Simulation summary

LiTaN2 in I-42d, on the lattice of LiVN2 by r²SCAN (remark: without LO-TO splitting) => highest optical phonon frequency at Γ 953 cm-1
ScTeSe in Cm, #8 by r²SCAN (remark: without LO-TO splitting) => highest optical phonon frequency at Γ 246 cm-1
Pt₃Ru₂ in R3̄m, #166, +2.4% biaxial strain in the (0001) plane by PET-OMat-S (machine-learned potential) (remark: without LO-TO splitting) => highest optical phonon frequency at Γ 241 cm-1
ZnHg₂STe₂ in Cm, #8 by Stillinger-Weber (force field) (remark: without LO-TO splitting) => highest optical phonon frequency at Γ 398 cm-1
wurtzite GaN, +2.25% shear strain between [1-100] and [11-20] by PBEsol+D4 (remark: without LO-TO splitting) => highest optical phonon frequency at Γ 693 cm-1 [experiment: unstrained GaN (P63mc): highest zone-centre phonon 692 cm⁻¹ (300 K, inelastic x-ray scattering)]
Sn₂Ge₃Se₂Te₃ in R3m, #160 by PET-OMat-S (machine-learned potential) (remark: without LO-TO splitting) => highest optical phonon frequency at Γ 185 cm-1
InCd₂LiSe₂S₂ in Fmm2, #42 by r²SCAN (remark: without LO-TO splitting) => highest optical phonon frequency at Γ 336 cm-1
TiSrSb in I4/mmm, #139, +1% biaxial strain in the (110) plane by r²SCAN (remark: without LO-TO splitting) => highest optical phonon frequency at Γ 217 cm-1
CuAu I by AM05 (remark: without LO-TO splitting) => highest optical phonon frequency at Γ 204 cm-1
Rh₃Nb₂Ti in P4/mmm, #123 by r²SCAN (remark: without LO-TO splitting) => highest optical phonon frequency at Γ 287 cm-1
BaKSb in F4̄3m, #216 by HSE06 (remark: without LO-TO splitting) => highest optical phonon frequency at Γ 117 cm-1
GaMg₂Si in Amm2, #38, -2.25% uniaxial strain along [100] by HSE06 (remark: without LO-TO splitting) => highest optical phonon frequency at Γ 345 cm-1
Ga₂SiS in I4̄2d, #122, +1% uniaxial strain along [100] by r²SCAN (remark: without LO-TO splitting) => highest optical phonon frequency at Γ 410 cm-1
GeSi6C in P3m1 by PET-OMat-S (machine-learned potential) (remark: without LO-TO splitting) => highest optical phonon frequency at Γ 619 cm-1
Zn₂HgCd₃Te₆ in P3m1, #156, at 1.5 GPa by PBEsol (remark: without LO-TO splitting) => highest optical phonon frequency at Γ 195 cm-1
SiS₂ in Ibam, #72 by HSE06 (remark: without LO-TO splitting) => highest optical phonon frequency at Γ 624 cm-1 [experiment: SiS2 (bulk chain structure of edge-sharing tetrahedra, Ibam): highest zone-centre phonon 630 cm⁻¹ (Raman)]